r²SCAN+SOC predicts that neutral Nᵢ in Sn₄Ag₃MgBa₂ in P4̄m2, #115 (supercell of 30 atoms) has a density of states within about 0.4 eV of the Fermi level of 0.403 states/eV per atom.

WC predicts that Cu_Ni (site 1 of 4) in Ni₉PtCo₂ in P4/mmm, #123 (5.56% Cu doping) has a density of states within about 0.4 eV of the Fermi level of 1.346 states/eV per atom, a spin polarisation near the Fermi level of -65.71 %, a net spin moment of the cell of 18.52 μB and a largest spin moment on one atom of 1.763 μB.

HSE06 predicts that Se_As in Ga₂In₂AsSb₃ in P3m1, #156 (1 of 4 replaced) has a theoretical gap between filled and empty levels of 0.000 eV.

r²SCAN+D3(BJ) gives As substituting for Se in Hf2TiS4Se2 in P-3m1 (1 in 8) a lattice constant a of 3.585 Å, a lattice constant c of 17.78 Å, a mean distance from the doped site to its 3 nearest neighbours of 2.694 Å and a change in volume per atom of -0.577 %.

rVV10 predicts that Sb_Se (site 1 of 4) in MoTaS₂Se₂ in P3m1, #156 (1 of 12 replaced) has a substitution energy of 1.8 eV.

HSE06 gives neutral Bᵢ in In₃Rh₂Ti₃ in P6̄2m, #189 (24-atom host supercell, chemical potentials taken from the elemental phases) (remark: doubtful: it includes the strain energy of another functional's geometry) a formation energy of 1.0 eV.

AM05 predicts that TaCaNO₂ in Pmc2₁, #26 has a formation energy of -2.5 eV/atom.

HSE06 predicts that Nb_Cr in chromium dinitride (CrN₂) in P6₃/mmc, #194 (1 of 18 replaced) has a theoretical widest gap near the Fermi level of 0.512 eV and a theoretical gap between filled and empty levels of 0.000 eV.

PBEsol gives AlTiO₃ in Pnma, #62 a formation energy of -2.9 eV/atom.

HSE06 predicts that neutral Mo_Se in VMoS₂Se₂ in P6̄m2, #187 (supercell of 24 atoms) (remark: doubtful) has a net spin moment of the cell of 4 μB and a largest spin moment on one atom of 2.623 μB.

Experiment gives PdCs2I2Cl4 (I4/mmm) a = 8.146, c = 8.991 Å. r²SCAN gives PdCs₂I₂Cl₄ in I4/mmm, #139 a lattice constant a of 8.223 Å and a lattice constant c of 8.916 Å.

PBEsol gives HgBe₃Te₄ in P4̄3m, #215 a Poisson's ratio (Hill average) of 0.281, a longitudinal speed of sound in a polycrystal of 3.889 km/s, a transverse speed of sound in a polycrystal of 2.147 km/s and an elastic Debye temperature of 243.9 K.

PBEsol gives W substituting for Sb (site 2 of 2) in In4Sb3Se in I-42m (1 in 12) a substitution energy of 5.0 eV.

PBEsol predicts that an atomically thin sheet of Ga₂In₂S₃Se has a theoretical widest gap near the Fermi level of 1.979 eV and a theoretical gap between filled and empty levels of 1.979 eV.

PBEsol gives the (001) facet of PtNi in I4₁/amd, #141 (d_slab = 9.5 Å) a surface energy of 2.4 J/m2.

WC predicts that neutral V_Al (site 3 of 3) in Al₃Ga₃PSb₅ in Pmm2, #25 (supercell of 24 atoms) has a theoretical gap between filled and empty levels of 0.000 eV.

PET-OMat-S (machine-learned potential) gives Ru₃V₅ in Cmmm, #65 a formation energy of -0.3 eV/atom.

HSE06 predicts that W substituting for V in VIr6Rh in P4/mmm (1 in 4) has a density of states within about 0.4 eV of the Fermi level of 0.675 states/eV per atom.

r²SCAN gives the (001) facet of IrPTe in P2₁3, #198 (d_slab = 9.0 Å) an ionization energy of 5.0 eV.

r²SCAN+SOC predicts that the (100) surface of ZrIn2Ga in I4/mmm (6.1 Å film) (remark: doubtful: it includes the strain energy of another functional's geometry) has a surface energy of 1.3 J/m2.

LDA gives neutral Bᵢ in In₈NiMg₂ in P4/mmm, #123 (supercell of 33 atoms) a density of states within about 0.4 eV of the Fermi level of 0.423 states/eV per atom.

HSE06 gives the (11-20) surface of IrPd5 in P-6m2 (4.1 Å film) a theoretical band gap of 0.0 eV.

PBEsol predicts that Cl_F in PdNF in P1̄, #2 (1 of 12 replaced) has a substitution energy of 1.3 eV.

Stillinger-Weber (force field) gives ZnCd₄S₅ in R3m, #160 a volume of 24 Å³/atom.

PBEsol predicts that neutral Zn_Pt in ZnPt₂Sc in P4/mmm, #123 (32-atom host supercell, chemical potentials taken from the elemental phases) has a formation energy of 1.4 eV.

TM gives the (101̄0) facet of Pd₃PtTe₈ in P3̄m1, #164 (d_slab = 10.5 Å) (remark: doubtful: it includes the strain energy of another functional's geometry) a surface energy of 0.7 J/m2.

PBEsol gives the (010) facet of IrY₂Ge in P2₁/m, #11 (d_slab = 8.2 Å) a surface energy of 1.4 J/m2.

PBEsol gives neutral V_Ti in a sheet of MoZrTi₂Te₈ (supercell of 24 atoms) (remark: not the ground state; doubtful) a net spin moment of the cell of 0.000 μB.

r²SCAN predicts that BiNb₂Sc₂As in Cmcm, #63 has a density of states within about 0.4 eV of the Fermi level of 0.662 states/eV per atom and an energy of mixing from ScNbBi and ScNbAs in the I4/mmm structure of 57.52 meV/atom.

LDA predicts that Br substituting for B (site 2 of 3) in YB4 in P4/mbm (6.25% Br) has a density of states within about 0.4 eV of the Fermi level of 0.222 states/eV per atom.

HSE06 predicts that Ge substituting for Ga in GaAl2BN4 in I-4 (1 in 5) has a theoretical widest gap near the Fermi level of 4.206 eV and a theoretical gap between filled and empty levels of 0.000 eV.

PBEsol gives GaZnMn₂ in Fm3̄m, #225 a net magnetic moment of 1.2 μB/atom.